Computed values

According to DFT-r2SCAN, Al2IrNiFe2Mn2 (P-4m2) has a largest sphere-integrated spin magnetic moment of 3.33 Bohr magnetons.
According to DFT-r2SCAN, Co<sub>2</sub>FeSe<sub>4</sub> (C2/m) has a largest sphere-integrated spin magnetic moment of 3.15 Bohr magnetons.
At the DFT-r2SCAN level, MnSc<sub>2</sub>S<sub>4</sub> (C2/m) shows a largest sphere-integrated spin magnetic moment of 4.30 Bohr magnetons. Experimentally, MnSc2S4 (cubic spinel, Fd-3m) has an ordered moment of 5.27 μB (single crystal, for Mn, 1.38 K, single-crystal neutron diffraction refinement).
According to DFT-r2SCAN, ZnScCrS<sub>4</sub> (Imma) has a largest sphere-integrated spin magnetic moment of 2.76 Bohr magnetons and a min E(other magnetic orders) − min E(altermagnetic orders) of -25 meV per magnetic atom.
According to DFT-r2SCAN, Ba<sub>2</sub>GaRuO<sub>6</sub> (Fm-3m) has a largest sphere-integrated spin magnetic moment of 1.52 Bohr magnetons.
According to r2SCAN+U, Rb<sub>4</sub>CuGe<sub>2</sub>O<sub>7</sub> (P-1) has a largest sphere-integrated spin magnetic moment of 0.64 Bohr magnetons.
At the r2SCAN+rVV10 level, K3Y2PaS6 (C2/m) shows a largest sphere-integrated spin magnetic moment of 1.07 Bohr magnetons.
At the DFT-r2SCAN level, ScTiP (Pnma) shows a largest sphere-integrated spin magnetic moment of 0.67 Bohr magnetons and a min E(other magnetic orders) − min E(altermagnetic orders) of -6.1 meV per magnetic atom.
According to DFT-r2SCAN, Ga2Ir2Co2TiHf (P-4m2) has a largest sphere-integrated spin magnetic moment of 1.47 Bohr magnetons, an avg. spin splitting (VBM − 1 eV to VBM) of 0.053 eV, an average spin splitting within 1 eV above the conduction band minimum of 0.12 eV and a min E(other magnetic orders) − min E(altermagnetic orders) of 2.7 meV per magnetic atom.
At the DFT-r2SCAN level, Li<sub>3</sub>Ca<sub>2</sub>NpS<sub>6</sub> (C2/m) shows a largest sphere-integrated spin magnetic moment of 2.37 Bohr magnetons.
At the DFT-r2SCAN level, RuCs2F6 (I4/mmm) shows a largest sphere-integrated spin magnetic moment of 1.16 Bohr magnetons.
At the DFT-r2SCAN level, Cs<sub>2</sub>TcO<sub>4</sub> (Pnma) shows a largest sphere-integrated spin magnetic moment of 0.40 Bohr magnetons and a min E(other magnetic orders) − min E(altermagnetic orders) of -0.5 meV per magnetic atom.
According to r2SCAN+rVV10, Gd<sub>4</sub>BCl<sub>5</sub> (C2/m) has a largest sphere-integrated spin magnetic moment of 7.08 Bohr magnetons.
According to r2SCAN+U, NiCr(PO<sub>4</sub>)<sub>2</sub> (P2<sub>1</sub>/m) has a largest sphere-integrated spin magnetic moment of 1.81 Bohr magnetons.
According to r2SCAN+U, Li<sub>2</sub>Fe(HPO<sub>4</sub>)(PO<sub>4</sub>) (P2<sub>1</sub>) has a largest sphere-integrated spin magnetic moment of 4.05 Bohr magnetons, an avg. spin splitting (VBM − 1 eV to VBM) of 0.015 eV, an average spin splitting within 1 eV above the conduction band minimum of 0.004 eV and a min E(other magnetic orders) − min E(altermagnetic orders) of 2.5 meV per magnetic atom.
According to r2SCAN+U, Fe2P2O7 (P-1) has a largest sphere-integrated spin magnetic moment of 3.42 Bohr magnetons.
At the DFT-r2SCAN level, La<sub>2</sub>MnPd<sub>3</sub>P<sub>4</sub> (P-4m2) shows a largest sphere-integrated spin magnetic moment of 3.75 Bohr magnetons.
At the DFT-r2SCAN level, Cr<sub>3</sub>MnRh<sub>4</sub> (I4/mmm) shows a largest sphere-integrated spin magnetic moment of 3.70 Bohr magnetons.
At the DFT-r2SCAN level, Mn<sub>2</sub>Ga<sub>2</sub>Ge (C2/m) shows a largest sphere-integrated spin magnetic moment of 3.06 Bohr magnetons.
According to r2SCAN+U, Y<sub>2</sub>W<sub>2</sub>O<sub>7</sub> (C2/m) has a largest sphere-integrated spin magnetic moment of 1.46 Bohr magnetons.
According to DFT-r2SCAN, AgTiTeO<sub>6</sub> (C2/c) has a largest sphere-integrated spin magnetic moment of 0.47 Bohr magnetons and a min E(other magnetic orders) − min E(altermagnetic orders) of -3.0 meV per magnetic atom.
According to r2SCAN+rVV10, K<sub>2</sub>USnSe<sub>4</sub> (P2/m) has a largest sphere-integrated spin magnetic moment of 2.02 Bohr magnetons.
According to DFT-r2SCAN, Cu3(PF6)F6 (Im-3m) has a largest sphere-integrated spin magnetic moment of 0.86 Bohr magnetons.
At the DFT-r2SCAN level, 6H-Ba3CeO9Ru2 shows a largest sphere-integrated spin magnetic moment of 0.78 Bohr magnetons, an avg. spin splitting (VBM − 1 eV to VBM) of 0.001 eV, an average spin splitting within 1 eV above the conduction band minimum of 0.001 eV and a min E(other magnetic orders) − min E(altermagnetic orders) of -6.5 meV per magnetic atom.
According to r2SCAN+U, CuZnP<sub>2</sub>O<sub>7</sub> (P-1) has a largest sphere-integrated spin magnetic moment of 0.76 Bohr magnetons.
At the DFT-r2SCAN level, TiFeSi2 (Pbam) shows a largest sphere-integrated spin magnetic moment of 1.67 Bohr magnetons and a min E(other magnetic orders) − min E(altermagnetic orders) of -25 meV per magnetic atom.
According to DFT-r2SCAN, CrAs (P63/mmc) has a largest sphere-integrated spin magnetic moment of 2.83 Bohr magnetons, an avg. spin splitting (VBM − 1 eV to VBM) of 0.318 eV, an average spin splitting within 1 eV above the conduction band minimum of 0.23 eV, a highest degree of spin polarisation of an electric current of 0.0 % and a min E(other magnetic orders) − min E(altermagnetic orders) of 12 meV per magnetic atom. In experiments on CrAs (MnP type, Pnma), the ordered moment is 1.7 μB (for Cr, double helical order).
At the DFT-r2SCAN level, Hf<sub>3</sub>Zr<sub>3</sub>FeGa<sub>2</sub> (P-62m) shows a largest sphere-integrated spin magnetic moment of 1.36 Bohr magnetons.
According to r2SCAN+U, BaCoNb2O8 (P-1) has a largest sphere-integrated spin magnetic moment of 0.91 Bohr magnetons.
According to r2SCAN+U, Cu<sub>2</sub>OF<sub>2</sub> (Fddd) has a largest sphere-integrated spin magnetic moment of 0.72 Bohr magnetons and a min E(other magnetic orders) − min E(altermagnetic orders) of -1.9 meV per magnetic atom.
According to DFT-r2SCAN, Ti<sub>2</sub>FeCoIr<sub>2</sub>In<sub>2</sub> (P-4m2) has a largest sphere-integrated spin magnetic moment of 2.59 Bohr magnetons.
According to r2SCAN+U, CaCuGe<sub>2</sub>O<sub>6</sub> (C2/c) has a largest sphere-integrated spin magnetic moment of 0.76 Bohr magnetons.